Computed values

Experiment gives ScAlO3 (Pnma) a volume of 9.30 Å³/atom (diffraction). When ScAlO3 (P63cm) is calculated with r2SCAN, the volume per atom is 10 Å3/atom. When CuAl3As2Se2 (P-4m2) is calculated with r2SCAN, the volume per atom is 22 Å3/atom. When Li2Au (I4/mcm) is calculated with r2SCAN, the volume per atom is 18 Å3/atom. In the lab, PbCO3 (Pnma) shows a volume of 13.54 Å³/atom (diffraction). When PbCO3 (lead(II) carbonate) (R3m) is calculated with r2SCAN, the volume per atom is 13 Å3/atom. We ran r²SCAN+rVV10 on Y2RuSi3 (P6/mmm) and found that its volume per atom is 19 Å3/atom. We ran r2SCAN on Ti3TcH4 (P4/mmm) and found that its volume per atom is 9 Å3/atom. When Hg2BrF3 (P3m1) is calculated with r²SCAN+D4, the volume per atom is 18 Å3/atom. When Cs2LiPS4 (Fddd) is calculated with r2SCAN, the volume per atom is 31 Å3/atom. When Na3Sm2Tl4 (P-3m1) is calculated with r2SCAN, the volume per atom is 28 Å3/atom. We ran r²SCAN+rVV10 on Mg2MnAs2 (P-3m1) and found that its volume per atom is 21 Å3/atom. We ran r²SCAN+rVV10 on LaTeF (P6_3/mmc) and found that its volume per atom is 24 Å3/atom. When RbLa2CuTeSe3 (Cmcm) is calculated with r2SCAN, the volume per atom is 31 Å3/atom. As measured, Ba2YCu3O7 (Pmmm) has a volume of 13.28 Å³/atom (diffraction). We ran r2SCAN on Ba2YCu3O7 (Pmmm) and found that its volume per atom is 13 Å3/atom. Experiment gives TlAsS2 (P21/c) a volume of 25.86 Å³/atom (diffraction). When TlAsS2 (R-3m) is calculated with r²SCAN+rVV10, the volume per atom is 23 Å3/atom. When NaGaTe2 (I4/mcm) is calculated with r²SCAN+rVV10, the volume per atom is 28 Å3/atom. When BaBC7 (P-6m2) is calculated with r2SCAN, the volume per atom is 13 Å3/atom. We ran r2SCAN on ScMg6AlB4 (P-6m2) and found that its volume per atom is 16 Å3/atom. In the lab, HgI (I4/mmm) shows a volume of 34.92 Å³/atom (150 K, diffraction). When HgI (mercury(I) iodide) (R3m) is calculated with HSE06+D3, the volume per atom is 36 Å3/atom. We ran r2SCAN on Mg9Sc2O9N2 (I4/mmm) and found that its volume per atom is 10 Å3/atom. Measurements on ZrO2 (Fm-3m) find a volume of 11.34 Å³/atom (diffraction). When c-zirconium oxide is calculated with r²SCAN+rVV10, the volume per atom is 11 Å3/atom. When CsRh2P2 (I4/mmm) is calculated with r2SCAN, the volume per atom is 22 Å3/atom. Experimentally, SiBr3 (C2/m) has a volume of 33.76 Å³/atom (173 K, diffraction). When SiBr3 (disilicon hexabromide) (R-3) is calculated with optB86b-vdW, the volume per atom is 33 Å3/atom. When Rb3AgO (P63/mmc) is calculated with HSE06, the volume per atom is 40 Å3/atom. When Pt2In3Al (Pn-3m) is calculated with r2SCAN, the volume per atom is 21 Å3/atom.